First-principles data

When BaMgIn₃ (I4̄m2) (external pressure of 3 GPa) is calculated with HSEsol, the computed band gap is 0.00 eV.

When MoPdNi₂Ge₂ (P4mm) (+1.8% shear, axes [110] and [001]) is calculated with PBEsol, the computed band gap is 0.00 eV.

We ran LDA on Na4K2I5Cl (C2/m) (+3.6% shear strain between [010] and [001]) (remark: doubtful: the differences between the cells may be largely numerical noise or rounding) and found that its computed band gap is 3.19 eV.

We ran HSE06 on Ni₄CoAl₅ (P4/mmm) (lattice fixed to that of Ni₄AgAl₅) and found that its computed band gap is 0.00 eV.

We ran v2-sregTM on Au₂ZnO₄ (Fd3̄m) (remark: doubtful: a missing or small moment may come from starting with too little spin, or none) and found that its computed band gap is 0.00 eV.

When Rb₂Cu₂STe (Amm2) (+1.5% axial strain in the [010] direction) is calculated with HSE06, the computed band gap is 2.55 eV.

We ran PBEsol+DMFT on NiAg₂Mn₂O₆ (R3) and found that its computed band gap is 2.23 eV.

When MnPdPtO6 (P312) is calculated with revPBE0, the computed band gap is 3.10 eV.

We ran HSE06 on Ca₂MnBr₆ (R3̄) and found that its computed band gap is 4.90 eV.

We ran PBEsol on Sr₂Au₂Bi (Immm) and found that its computed band gap is 0.00 eV.

When tetragonal yttrium orthoniobate is calculated with HSE06, the computed band gap is 5.58 eV. When YNbO4 (monoclinic fergusonite, C2/c) is measured, the band gap is 4.55 eV (powder, UV-vis diffuse reflectance).

We ran SCAN on rock-salt magnesium monosulfide (Fm3̄m) and found that its computed band gap is 3.49 eV.

We ran HSE06 on TiNiGe (P6̄m2) (lattice fixed to that of TiIrGe) and found that its computed band gap is 0.00 eV.

We ran PBEsol on HgSnSTe (P4/mmm) and found that its computed band gap is 0.00 eV.

We ran WC on TaGe (F4̄3m) and found that its computed band gap is 0.00 eV.

We ran HSE03 on TaPt₃Se₈ (C2/m) (-0.8% axial strain in the [001] direction) and found that its computed band gap is 0.00 eV.

We ran HSE06 on Sr₂NbN₃ (C2/c) (+2% (001) biaxial strain) and found that its computed band gap is 3.43 eV.

We ran TPSSh on Zn₈SeTe₇ (Pmm2) (+3.6% shear, axes [100] and [001]) and found that its computed band gap is 1.69 eV.

When MgPd2Ga (Fm-3m) is calculated with r2SCAN+SOC, the computed band gap is 0.00 eV.

We ran HSE12s on Zr₄S₂Se₅Te (P3m1) and found that its computed band gap is 0.00 eV.

When SrSn₃Ti₄O₁₂ (Amm2) (external pressure of 8 GPa) is calculated with evGW0@PBEsol, the computed band gap is 2.99 eV.

When Ag₆Bi₂SC₄O₁₆ (Fd3̄) (lattice fixed to that of Na₆Bi₂SC₄O₁₆) is calculated with HSE06, the computed band gap is 0.00 eV.

When MoZrSeTe₃ (P3m1) is calculated with HSE06, the computed band gap is 0.00 eV.

When VAu₂ (Cmcm) (-4.5% axial strain in the [100] direction) is calculated with HSE06 (remark: doubtful), the computed band gap is 0.00 eV.

When BaLaO₆I (P312) is calculated with WC, the computed band gap is 1.48 eV.

When NaLuSe2 (R-3m) (on the lattice of NaGdSe2) is calculated with MVS, the computed band gap is 2.87 eV.

We ran HSE06 on MoRh (P4/mmm) and found that its computed band gap is 0.00 eV. Measurements on MoRh (phase not stated) find a band gap of 0 eV (a metal, no gap).

When AlBNP (P3m1) is calculated with HSE06, the computed band gap is 0.00 eV.

When BaAl4 (I4/mmm) is calculated with PBEsol, the computed band gap is 0.00 eV.

When Mn4CoPtNi4 (P4/m) (+1% biaxial strain in the (001) plane) is calculated with HSE06 (remark: not the ground state), the computed band gap is 0.00 eV.

When CsTaSb₂O₈ (C2/m) is calculated with PBEsol, the computed band gap is 2.35 eV.

When SrLiSn (P6̄m2) is calculated with LDA, the computed band gap is 0.00 eV.